First-principles data

With r²SCAN, we obtain for arsenic incorporated on the germanium sublattice in A15 Nb3Ge (space group Pm-3n, #223) (substituted fraction x = 1/8) (remark: doubtful: the average over energy may be far from the value at the Fermi level itself, and can even change the other way) a D(E) averaged from about 0.4 eV below to about 0.4 eV above EF of 0.925 states/eV per atom.

Calculations on the Co3Fe2(001) surface (space group I4/mmm, #139) (thickness t = 14.2 Å) with PBE yield a D(E) averaged from about 0.2 eV below to about 0.2 eV above EF of 0.667 states/eV per atom, a spin polarization near the Fermi level of -54.62 % and a maximum local spin moment of 2.733 Bohr magnetons.

With PBE, we obtain for TlCsClBr (space group P4mm, #99) a lowest Γ-point phonon frequency excluding acoustic modes (imaginary reported as negative) of 22.07 1/cm and an average high-frequency dielectric constant of 3.186.

Calculations on iodine incorporated on the selenium sublattice (site 2 of 3) in ordered PtSe1.5Te0.5 (space group P3m1, #156) (x_I = 3.7%) with r2SCAN+D3(BJ) yield a D(E) averaged from about 0.4 eV below to about 0.4 eV above EF of 0.325 states/eV per atom.

With SevenNet-0 (machine-learned potential), we obtain for ordered AgCl0.6Br0.4 (space group Immm, #71) a mean atomic volume of 23 Å³ per atom.

Calculations on the AlGaPSb(11-20) surface (space group P3m1, #156) (thickness t = 6.1 Å) with PBEsol yield a mean nearest-neighbour (NN) spacing of 2.421 angstrom, a vertical distance between the film's topmost and bottommost nuclei of 4.896 angstrom and a shortest interatomic contact of 2.322 angstrom.

In the lab, In (tetragonal, I4/mmm) shows a work function of 4.12 eV. Calculations on the In(001) surface (space group Im-3m, #229) (thickness t = 9.3 Å) with PBEsol yield an electron work function of 4.0 eV.

In the lab, TiN (Fm-3m) shows a work function of 4.7 eV. Calculations on the rock-salt TiN(001) surface (space group Fm-3m, #225) (thickness t = 6.3 Å) with PBEsol yield an electron work function of 3.0 eV.

With HSE06, we obtain for Sb substituting for Si in Ni2SiO4 (space group Fd-3m) (1 in 4) a theoretical width of the largest electronic gap close to EF of 1.055 eV, a theoretical ε(lowest unoccupied) − ε(highest occupied) of 0.727 eV, a net magnetic moment of the simulation cell (spin only) of 15 Bohr magnetons and a maximum local spin moment of 1.698 Bohr magnetons.

With r²SCAN, we obtain for the SnNi2Sc2(100) surface (space group P4/mbm, #127) (thickness t = 7.1 Å) a D(E) averaged from about 0.2 eV below to about 0.2 eV above EF of 0.656 states/eV per atom.

With MACE-MPA-0 (machine-learned potential), we obtain for ZnNa2 (space group I4/mcm, #140) (remark: doubtful: it relaxed to a cell whose proportions differ from the given one's by over 8%) an enthalpy of formation of 0.0 eV per atom.

Measurements on Cd (P63/mmc) find a band gap of 0 eV (a metal, no gap). With r2SCAN+rVV10, we obtain for Cd (space group I4/mmm, #139) a theoretical Eg of 0.0 eV.